DFT results

Ba3ZnO4 (R-3c) by r2SCAN → electronic permittivity 3.98, lowest optical vibration at Γ 60 cm⁻¹, highest vibration at Γ, with the longitudinal shift 590 cm⁻¹
Al<sub>3</sub>ReO<sub>6</sub> (R-3, rhombohedral) by r2SCAN → bulk modulus 262 GPa
TiTa<sub>3</sub>N<sub>4</sub> (P-6m2, hexagonal) by r2SCAN → bulk modulus 330 GPa
Zr2Si2SbTe (P4mm) by r2SCAN → volume 20.7 Å³ per atom
RbScTe<sub>2</sub>O<sub>8</sub> (P2/c, monoclinic) by r2SCAN+rVV10 → magnetic moment 0.00 μB per atom
TaNbAl2 (I4/mmm) by r2SCAN → magnetic moment 0.00 μB per atom
Ag<sub>3</sub>CuAl<sub>4</sub>Ge<sub>4</sub>S<sub>16</sub> (P-4, tetragonal) by HSE06 → magnetic moment 0.00 μB per atom
cubic boron monophosphide by G0W0@r2SCAN → calculated band gap by G0W0 2.14 eV; vs expt.: band gap 2.0 eV (300 K)
AgBOS (P2<sub>1</sub>, monoclinic) by r2SCAN+rVV10 → volume 15.7 Å³ per atom
LiAsTeO6 (P42nm) by r2SCAN+rVV10 → shear modulus 103 GPa, Young's modulus 259 GPa
BaCa2Ru4Si4 (I4mm) by r2SCAN → formation energy -0.71 eV per atom
Cs<sub>2</sub>TiO<sub>3</sub> (cesium metatitanate) (Cmcm, orthorhombic) by r2SCAN → magnetic moment 0.00 μB per atom
In<sub>15</sub>GeIrSi<sub>7</sub>O<sub>40</sub> (P1, triclinic) by r2SCANh → formation energy -2.14 eV per atom
MgTa<sub>4</sub>C<sub>5</sub> (I4/m, tetragonal) by r2SCAN → density 12.12 g/cm³, energy above competing phases 10 meV/atom, cohesive energy 7.70 eV/atom, states at Fermi level 0.21 per eV per atom
NiCu<sub>4</sub>Zn (113) surface (Pmma, orthorhombic) by r2SCAN (remark: on (113), with the saddle 0.42 eV below the gas) → barrier to splitting gaseous H2 in r2SCAN 0 eV
V<sub>3</sub>Ni<sub>10</sub>Zn (C2/m, monoclinic) by r2SCAN → energy above competing phases 29 meV/atom
Li<sub>8</sub>Al (110) surface (I4/mmm, tetragonal) by r2SCAN (remark: on (110), next to Al and Li) → barrier to splitting adsorbed N2 in r2SCAN 0.16 eV, energy of N2's fragments side by side in r2SCAN -3.43 eV
BaRuP2O7 (P21/c), (001) surface by learned potential, on a structure that it relaxed and DFT didn't → adsorption energy of H by a learned potential, on a structure that it relaxed and DFT didn't -0.79 eV
ZnRe<sub>3</sub>N<sub>6</sub> (10-13) surface (P6<sub>3</sub>/mcm, hexagonal) by PBEsol → surface energy 1.41 J/m²
CsRbAgNbS4 (C2/c) by HSE06 → calculated band gap 3.16 eV
MoSeS (P63mc) by HSE06+D3 → volume 17.7 Å³ per atom
Bi<sub>2</sub>O<sub>3</sub> (bismuth trioxide) (P4/nmm, tetragonal) by r2SCAN+D4 → volume 16.6 Å³ per atom; vs expt.: Bi2O3 (P-421c): volume 16.88 Å³/atom (diffraction)
Ta3NbMn4Co8Sb8 (C2) by r2SCAN → largest atomic moment 3.98 μB, lead of parallel spins over the best other order 28 meV per magnetic atom
Ni<sub>8</sub>IrAl<sub>8</sub>Si<sub>2</sub> (R-3m, rhombohedral) by PBEsol → formation energy -0.65 eV per atom